Si6C5Ge (space group Cm, #8) (shear strain of +1.5% between the [100] and [010] directions) was studied in DFT (PBE), where its mean distance to the nearest neighbour equals 1.931 Å, its shortest distance from Si to its first shell of neighbours equals 1.859 Å and its longest distance from Si to its first shell of neighbours equals 2.029 Å.

ZrHfSnBaO6 (space group I-4, #82) was studied in r2SCAN meta-GGA, where its calculated smallest direct gap equals 3.069 eV.

Within LDA (VWN), NbFeTe2Se2 (space group P-6m2, #187) is found to have a net moment of 0.27 μB per atom.

LaScO3 (space group P3m1) (at 2 GPa) was studied in r2SCAN meta-GGA, where its hole mass (harmonic mean over directions) equals 2.030 m_e.

PdZrSe4 (space group P2/m, #10) was studied in r2SCAN+rVV10, where its density of states within about 0.2 eV of the Fermi level equals 0.222 states/eV per atom.

Within r2SCAN meta-GGA, Ni2FeMn (space group I-4m2, #119) ((001) in-plane biaxial strain of +2.4%) (remark: not the ground state) is found to have a net moment of 1.94 μB per atom.

ScGaSi2O7 (space group C2, #5) was studied in DFT (PBE) (remark: doubtful), where its hole mass (harmonic mean over directions) equals 2.236 m_e.

Within DFT-LDA, epsilon-InSe (space group P-6m2, #187) is found to have an elastic constant C44 of 10.17 GPa.

Within r2SCAN meta-GGA, Sn2GaHgO6 (space group R3, #146) (remark: doubtful: it includes the strain energy of another functional's geometry) is found to have an energy of formation of -1.47 eV per atom.

Within PET-OMAD-S (machine-learned potential), InTaScC (space group P63mc, #186) is found to have a bulk modulus of 122 GPa.

Within DFT-LDA, Nb3ZrHf2N6 (space group P3m1, #156) ((0001) in-plane biaxial strain of +1%) is found to have a strain normal to the (0001) plane of -0.926 %.

scheelite-type MoSrO4 (space group I41/a, #88) (+3% uniaxial deformation along [001]) was studied in DFT (PBE), where its mean transverse strain equals -0.726 %.

Within PET-OMat-S (machine-learned potential), CaLi9Co2 (space group P6/mmm) is found to have an elastic constant C44 of 5.83 GPa, a Poisson's ratio (Hill average) of 0.298, a longitudinal speed of sound in a polycrystal of 4.301 km/s, a transverse speed of sound in a polycrystal of 2.307 km/s and an elastic Debye temperature of 294.4 K.

Ag2GaAlS4 (space group Aem2) was studied in DFT (PBEsol) (remark: doubtful: it includes the strain energy of another functional's geometry), where its energy of formation equals -0.57 eV per atom.

Within DFT (PBEsol), AlCuCaSb2 (space group P3m1, #156) ((0001) in-plane biaxial strain of +0.75%) is found to have a lattice constant a of 4.421 Å, a lattice constant c of 7.523 Å, a density of 4.878 g/cm³, a mean distance to the nearest neighbour of 2.704 Å, a shortest distance from Sb to its first shell of neighbours of 2.568 Å and a longest distance from Sb to its first shell of neighbours of 2.747 Å.

Within GW (G₀W₀@PBE), AlB2PAs2 (space group P3m1, #156) is found to have a calculated smallest direct gap of 2.447 eV.

Mo2Se3Te (space group P-6m2) (P3m1 order with 15% unlike pairs) was studied in r2SCAN+D3(BJ), where its energy of formation equals -0.62 eV per atom.

In3AsSb2 (space group I-4m2, #119) (under biaxial strain of +1.5% in the (100) plane, other dimensions fixed) was studied in HSE06 hybrid DFT (remark: doubtful: the step to a band edge, which was taken from another method's bands, may not hold here), where its calculated band gap equals 0.00 eV.

Within DFT (PBEsol), YPO4 (space group I41/amd, #141) (in the unit cell of ScPO4) (remark: without LO-TO splitting) is found to have a top optical phonon of 1152 cm⁻¹. Experimentally, unstrained YPO4 (I41/amd) has a highest zone-centre phonon of 1058 cm⁻¹ (Raman).

Ni3Fe3Se8 (space group C2/m, #12) ((001) in-plane biaxial strain of -4.5%) was studied in rev-vdW-DF2, where its density of states within about 0.4 eV of the Fermi level equals 0.745 states/eV per atom, its spin polarisation near the Fermi level equals -6.84 % and its largest spin moment on one atom equals 0.558 μB.

Within rev-vdW-DF2, PbZnO2 (space group P4mm) (at 6 GPa) is found to have a lattice constant a of 3.989 Å, a lattice constant c of 3.591 Å, a density of 8.850 g/cm³, a mean distance to the nearest neighbour of 2.111 Å and a mean distance from the Pb site to its 4 nearest neighbours of 2.408 Å.

LaLi3PSb (space group P3m1, #156) was studied in SevenNet-0 (machine-learned potential), where its elastic constant C44 equals 21.64 GPa, its Poisson's ratio (Hill average) equals 0.303, its longitudinal speed of sound in a polycrystal equals 4.388 km/s, its transverse speed of sound in a polycrystal equals 2.331 km/s and its elastic Debye temperature equals 282.7 K.

Al2GaInP4 (space group R3m, #160) ((0001) in-plane biaxial strain of -2%) was studied in DFT (PBEsol), where its energy relative to the unstrained cell equals 9.560 meV/atom and its mean in-plane stress, positive in tension equals -3.646 GPa.

ordered MoSe0.25Te1.75 (space group Pm, #6) was studied in WC (remark: doubtful), where its mean electron mass equals 0.52 electron masses.

Within HSE06 hybrid DFT, ZrHfPb2O6 (space group P4/mmm, #123) is found to have a calculated band gap of 3.49 eV.

Within DFT (PBE), LaCaBaAsO6 (space group F-43m, #216) is found to have a volume of 14.8 Å³ per atom.

Within PBE+U, Ag3V4LaO12 (space group C2/m, #12) is found to have an energy of formation of -2.08 eV per atom.

Si3C (space group R3m, #160) (-3% uniaxial deformation along [0001]) was studied in DFT (PBEsol) (remark: doubtful: the k-mesh, or the interpolation on it, may be too coarse; without LO-TO splitting), where its top optical phonon equals 734 cm⁻¹.

Within DFT (PBEsol), BiLiO3 (space group R-3c, #167) is found to have an energy of formation of -1.25 eV per atom.

Na3SbS4 (space group I-43m) was studied in HSE06@PBE, where its calculated smallest direct gap equals 3.134 eV.

gray antimony (Sb) was studied in PET-MAD-S 1.6 (machine-learned potential), where its shear modulus (Hill average) equals 21.65 GPa, its Young's modulus (Hill average) equals 53.58 GPa, its energy relative to the Pm-3m structure equals -63.57 meV/atom, its Poisson's ratio (Hill average) equals 0.237, its longitudinal speed of sound in a polycrystal equals 3.138 km/s and its transverse speed of sound in a polycrystal equals 1.842 km/s. Experiment gives it a shear modulus of 20 GPa (trigonal), a Young's modulus of 77.9 GPa (298 K), a Poisson's ratio of 0.251, a longitudinal speed of sound of 3.4 km/s (solid, probably near melting point) and a transverse speed of sound of 1.73 km/s (293 K).

SnHf3O8 (space group P3m1) (-3% biaxial strain in the (10-10) plane) was studied in HSE06@PBE, where its calculated smallest direct gap equals 5.527 eV.